Simulation summary

When HfC in R3m (-1.2% biaxial strain in the (11-20) plane) is calculated with PBEsol, the ε⊥ (normal to the (112̄0) plane) is 1.726 %.
We ran PET-OMat-S (machine-learned potential) on Sc3InAlN5 in C2/c and found that its volume per atom is 11 Å³/atom.
We ran PBEsol on Hg4TeSe3 in P-43m and found that its calculated energy gap is 0.0 eV.
When tetragonal MnFe₂PdNi₈ intermetallic in P4mm is calculated with PBE, the cell parameter a is 3.606 Å, the unit-cell edge length c is 10.73 Å, the theoretical density is 8.836 g cm⁻³, the average nearest-neighbor distance is 2.513 Å, the distance from palladium to the closest atom in its first coordination shell is 2.550 Å and the longest Pd bond length in the first coordination shell is 2.596 Å.
When hexagonal ordered W₀.₅Mo₀.₅Se₂ in P6̄m2 is calculated with LDA, the calculated energy gap is 0.9 eV. Experiment gives W0.5Mo0.5Se2 (monolayer, P63/mmc) an optical gap of 1.57 eV (monolayer, 300 K, photoluminescence).
We ran PBEsol on monoclinic osmium cadmium silicide (Os₄Cd₃Si₃) in C2/m (remark: doubtful: the average over energy may be far from the value at the Fermi level itself, and can even change the other way) and found that its mean density of states in a window of roughly ±0.2 eV centred on EF is 0.720 states/eV per atom.
When tetragonal TaW₂Nb₂ intermetallic in I4/mmm is calculated with MACE-MPA-0 (machine-learned potential) (remark: without LO-TO splitting), the highest Γ-point phonon frequency is 237 cm-1.
We ran PBEsol on tetragonal BaTiO₃ in P4mm (-0.75% biaxial strain in the (001) plane) and found that its calculated minimum direct band gap is 2.223 eV. Measurements on unstrained BaTiO3 (tetragonal, P4mm) find a smallest direct gap of 3.13 eV (single crystal, 298 K, from k^2 extrapolation, optical absorption edge).